Cu2ScAlS3Se (space group #1) | PBEsol0+SOC | calculated E_gap 3.35 eV
Y3PTe2 (space group #164) | HSE | calculated E_gap 0.00 eV
alpha-AgGaO2 (space group R-3m) | M05-2X | calculated E_gap 5.80 eV; vs experiment: band gap = 2.38 eV (α, delafossite)
sphalerite ZnSe, +5.4% shear strain between [110] and [001] | HSE | calculated E_gap 2.24 eV; vs experiment: unstrained ZnSe (F-43m): band gap = 2.82 eV
Cd2HfO4 (space group #12), +0.75% biaxial strain in the (001) plane | DD-RSH-CAM | calculated E_gap 4.25 eV
BeZn4SeTe4 (space group #44), +0.5% biaxial strain in the (100) plane | HSE | calculated E_gap 2.34 eV
SrCaSn2O6 (space group #44), on the lattice of SrPbSn2O6 | HISS | calculated E_gap 4.30 eV
Li2GeSe3 (space group #44) | M11 | calculated E_gap 6.31 eV